First-principles data

When trigonal intermetallic BaCdIrZn6 (P3m1, no. 156) is calculated with DFT-r2SCAN, the lowest optical phonon at the zone centre (negative if imaginary) is 53.56 cm⁻¹.
We ran MS0 on Mn2Pd12BiSb (I4/mmm) (no spin) and found that its density of states within about 0.4 eV of the Fermi level is 1.003 states/eV per atom.
When trigonal intermetallic Co2Ga2Sn (P-3m1, no. 164) is calculated with DFT-PBEsol, the elastic constant C33 is 291.7 GPa, the elastic constant C44 is 50.05 GPa, the Poisson's ratio (Hill average) is 0.313, the longitudinal speed of sound in a polycrystal is 5.165 km/s, the transverse speed of sound in a polycrystal is 2.696 km/s and the elastic Debye temperature is 367.0 K.
When rhombohedral CdSiN2 (R-3m, no. 166) (same cell size and shape as CdCN2) is calculated with DFT (LDA), the density of states within about 0.2 eV of the Fermi level is 0.170 states/eV per atom and the mean Fermi velocity is 2.978 10⁵ m/s.
We ran DFT-PBEsol on tetragonal intermetallic Ti3NbCoAl5 (P4mm, no. 99) and found that its volume is 15.0 Å³ per atom.
When tetragonal XeF4 (I4/m, no. 87) is calculated with PET-MAD-S 1.6+D3(BJ) (machine-learned potential), the elastic constant C44 is 2.66 GPa and the Poisson's ratio (Hill average) is 0.343.
When monoclinic C8H24Al2N2 (P21/c, no. 14) is calculated with rVV10, the bulk modulus is 10 GPa.
We ran rev-vdW-DF2 on trigonal molybdenum chloride (MoCl6) (P-31m, no. 162) and found that its calculated smallest direct gap is 0.913 eV.
We ran DFT-HSE06 on tetragonal Rb2SbSeCl5 (I4mm, no. 107) and found that its lattice constant a is 7.296 Å, its lattice constant c is 10.75 Å, its density is 3.187 g/cm³, its mean distance to the nearest neighbour is 2.718 Å, its shortest distance from Cl to its first shell of neighbours is 2.454 Å and its longest distance from Cl to its first shell of neighbours is 2.457 Å.
We ran DFT-r2SCAN on monoclinic yttrium scandium gallium nitride (Y6ScGaN8) (P2/m, no. 10) (ε_biax = -1.5% in the (001) plane) and found that its longest distance from Sc to its first shell of neighbours is 2.338 Å and its strain normal to the (001) plane is 0.739 %.
When tetragonal intermetallic Hf5Bi4 (I4/m, no. 87) (ε_biax = +1.6% in the (001) plane) is calculated with DFT-r2SCAN, the volume is 26.7 Å³ per atom.
We ran r²SCAN+D3(BJ) on C18H8N4Se2 (C2/m) and found that its density is 2.171 g/cm³, its mean distance to the nearest neighbour is 1.257 Å, its lattice constant a is 11.45 Å, its lattice constant b is 18.02 Å, its lattice constant c is 3.293 Å and its β of the conventional cell is 99.34 °.
When cubic intermetallic V6RuCo (Pm-3, no. 200) is calculated with DFT-PBEsol, the density of states within about 0.2 eV of the Fermi level is 0.878 states/eV per atom, the shear modulus (Hill average) is 105.0 GPa, the Young's modulus (Hill average) is 274.3 GPa, the elastic constant C11 is 423.9 GPa, the elastic constant C12 is 141.5 GPa and the elastic constant C44 is 86.01 GPa.
We ran SevenNet-l3i5 (machine-learned potential) on tetragonal intermetallic FeNi2Ga (P4/mmm, no. 123) (under an applied pressure of 2.5 GPa) and found that its volume is 11.7 Å³ per atom.
We ran PET-OMat-S (machine-learned potential) on rhombohedral intermetallic AgCu2Sn4 (R-3m, no. 166) and found that its volume is 22.1 Å³ per atom.
We ran DFT (LDA) on monoclinic cobalt platinum selenide (CoPtSe4) (P2/m, no. 10) and found that its density of states within about 0.4 eV of the Fermi level is 0.461 states/eV per atom.
When monoclinic intermetallic Fe5Co3NiPd (Cm, no. 8) (-0.75% uniaxial strain parallel to [010]) is calculated with EAM (force field), the volume is 11.7 Å³ per atom.
We ran SevenNet-0 (machine-learned potential) on tetragonal magnesium titanium oxide (MgTiO3) (P4mm, no. 99) and found that its volume is 13.0 Å³ per atom. Measurements on MgTiO3 (R-3) find a volume of 10.25 Å³/atom (diffraction).
We ran DFT (LDA) on PdCu (P4/mmm) (on the lattice of AuCu) and found that its calculated band gap is 0.00 eV. In the lab, unstrained PdCu (Pm-3m) shows a band gap of 0 eV (metallic, no gap).
When orthorhombic cobalt magnesium aluminum silicide (Co6Mg3Al2Si) (Immm, no. 71) (under an applied pressure of 4.5 GPa) is calculated with DFT-PBEsol, the volume is 11.5 Å³ per atom.
When monoclinic Al4In2PSb5 (Cm, no. 8) is calculated with DFT-PBEsol, the volume is 29.4 Å³ per atom.
When C2H8CdI2N4Te2 (P21/c) is calculated with DFT-PBEsol (remark: doubtful: it includes the strain energy of another functional's geometry), the energy of formation is -0.28 eV per atom.
We ran MACE-MPA-0 (machine-learned potential) on cubic intermetallic Sc3Sn (Pm-3m, no. 221) and found that its volume is 23.3 Å³ per atom.
We ran DFT-r2SCAN on Hf3RuRh2 (P4/mmm) (at 16 GPa) and found that its volume is 15.9 Å³ per atom.